zirconium titanate (space group Pmn2₁), under uniaxial strain of +2% in the [100] direction by GGA-PBE => E_strained − E_unstrained 3.249 meV/atom, uniaxial stress (tension positive) 2.759 GPa
Sn₄CdS₂Te₃ (space group I4mm), under 1 GPa pressure by r²SCAN => electronic DOS in a window of about ±0.2 eV centered on the Fermi energy 0.147 states/eV per atom
MnSe (space group R-3m), -1% biaxial strain in the (0001) plane by PBEsol+U => net magnetization 0.00 μB/atom
HfZrGe2O8 (space group C2/m), +1.5% uniaxial strain along [010] by AM05 => effective mass of electrons 0.32 m_0
Mn-Fe-Pt compound MnFePt₆ (space group Fm-3m) by GGA-PBEsol => electronic DOS in a window of about ±0.2 eV centered on the Fermi energy 0.878 states/eV per atom, spin polarization near EF -2.25 %, highest spin moment of any atom 3.592 μ_B
beta-Pb₃P₂O₈, biaxially strained by +2% in the (11-20) plane by LDA => calculated Eg^dir 3.164 eV
tantalum tungsten rhenium sulfide (TaW₂ReS₈) (space group P-6m2) by PBE+D3(BJ) => formation energy -0.87 eV per atom
NbOTe, nanosheet by GGA-PBEsol => calculated band-gap energy 0.00 eV
manganese vanadium oxide (MnVO₃) (space group R-3), under 6 GPa pressure by PBEsol+U => net magnetization 0.80 μB/atom
potassium manganese oxide (K₂Mn₄O₉) (space group P4₂/m) by PBE+U => formation energy -1.62 eV per atom
1T-hafnium(IV) selenide (space group P-3m1), biaxially strained by +1.5% in the (0001) plane by HSEsol => calculated Eg^dir 1.975 eV [measured: unstrained HfSe2 (1T, P-3m1): smallest direct gap 2.02 eV (reflectivity)]
InGa3Se4 (space group Cm), +2.25% uniaxial strain along [100], other dimensions held by PBE+D3(BJ) => effective mass of electrons 0.11 m_0
vanadium(IV) selenide (space group P-3m1), lattice fixed to that of HfSe₂ by LDA => lowest zone-center optical phonon frequency (negative if imaginary) -42.48 1/cm
SiSn (space group P63mc) by GGA-PBEsol => theoretical density 4.527 g/cm³, mean nearest-neighbour (NN) spacing 2.592 Å, unit-cell edge length a 4.225 Å, cell parameter along the c axis 6.965 Å, min. NN distance for Sn 2.592 Å
magnesium cadmium zinc oxide (Mg₃Cd₃Zn₂O₈) (space group Pmm2), biaxially strained by +3% in the (001) plane by GGA-PBE => volume 11.8 Å³/atom
W4S3Se5 (space group Cm), -1.5% biaxial strain in the (100) plane by PBE+D3(BJ) => longest Se bond length in the first coordination shell 2.529 Å, ε⊥ (normal to the (100) plane) 0.556 %
rock salt lead(II) selenide, biaxially strained by -1% in the (111) plane by GFN1-xTB (tight binding) => E_strained − E_unstrained 1.429 meV/atom, mean in-plane stress (negative in compression) -0.895 GPa
CoPdO₂ delafossite by GGA-PBEsol => volume 10.1 Å³/atom
Ni-Fe compound NiFe (space group Fmmm), under uniaxial strain of -1% in the [100] direction by EAM (force field) => volume 11.2 Å³/atom [measured: unstrained NiFe (P4/mmm): volume 11.49 Å³/atom (diffraction)]
lead ruthenium titanium oxide (PbRu₂TiO₆) (space group R3) by GGA-PBEsol => formation energy -1.47 eV per atom
GdRuGeSi (space group Immm) by PBE+U => unit-cell edge length a 4.088 Å, b-axis length 9.098 Å, cell parameter along the c axis 16.21 Å
ZrSi₂O₆ (space group C2) by HSE06@PBE => calculated Eg^dir 7.100 eV
WMoS2Se2 (space group P3m1) by PBE+D3(BJ) => unit-cell edge length a 3.214 Å, cell parameter along the c axis 12.44 Å, theoretical density 7.489 g/cm³, mean nearest-neighbour (NN) spacing 2.448 Å
Li6MgF8 (space group Fm-3m) by GGA-PBE => volume 9.8 Å³/atom